Simulation summary

KNa2Bi (Fm-3m) by r2SCAN meta-GGA -> volume 30 Å³/atom
Lu2Ni12P7 (P-6) by r2SCAN meta-GGA -> volume 12 Å³/atom
IrSbS (Pmn2_1) by r2SCAN meta-GGA -> volume 19 Å³/atom; vs measured: IrSbS (Pca21): volume = 18.23 Å³/atom (diffraction)
Na2ZnBeF6 (Fm-3m) by r2SCAN+U -> volume 10 Å³/atom
PdGaAl (Pnma) by DFT (PBEsol) -> volume 17 Å³/atom
YV3B2 (P6/mmm) by DFT (PBEsol) -> volume 13 Å³/atom
NaSrHg2 (Amm2) by r2SCAN meta-GGA -> volume 31 Å³/atom
Ba2TaNbO6 (Fm-3m) by r2SCAN meta-GGA -> volume 14 Å³/atom